First-principles data

GaAgGeSe<sub>4</sub> (I-4, #82), +2.4% axial strain along [100] at fixed cross-section / r2SCAN meta-GGA / energy relative to the unstrained cell 2.267 meV/atom / uniaxial stress, positive in tension 1.169 GPa
potassium selenide (Pnma, #62) / r²SCAN+D4 / computed smallest direct gap 2.578 eV
AlGa7N8 (P3m1) / r2SCAN meta-GGA / highest zone-centre vibration of the computed cell 718.8 cm⁻¹ / energy of mixing from AlN and GaN in the P63mc structure 1.770 meV/atom
PtTiSi (Pnma, #62) / PET-OMAD-S (machine-learned potential) / bulk modulus 187 GPa
GaAl3B2As6 (P3m1) / DFT (PBEsol) / elastic constant C33 191.3 GPa / elastic constant C44 41.00 GPa / Poisson's ratio (Hill average) 0.257 / Vickers hardness (empirical estimate) 7.286 GPa / longitudinal speed of sound in a polycrystal 5.810 km/s / transverse speed of sound in a polycrystal 3.324 km/s
SnCoMn<sub>2</sub> (F-43m, #216), (111) biaxial strain, ε = +1% / DFT (PBEsol) (remark: doubtful: a reported test of magnetic order or of stability may not show what is said of it) / net moment 0.75 μB/atom; vs observed: unstrained SnCoMn2 (F-43m): saturation moment per atom = 0.745 μB (polycrystal, 5 K, SQUID)
ilmenite-type zinc metastannate (R-3, #148), +3% (0001) biaxial strain, out-of-plane dimension fixed / r2SCAN meta-GGA / lowest optical phonon at the zone centre (negative if imaginary) 91.39 cm⁻¹ / mean electronic relative permittivity 4.459 / long-wavelength refractive index (mean over directions) 2.112
Ga<sub>6</sub>Co<sub>3</sub>Ru<sub>2</sub>Fe (C2/m, #12) / SevenNet-l3i5 (machine-learned potential) / volume 12.9 Å³/atom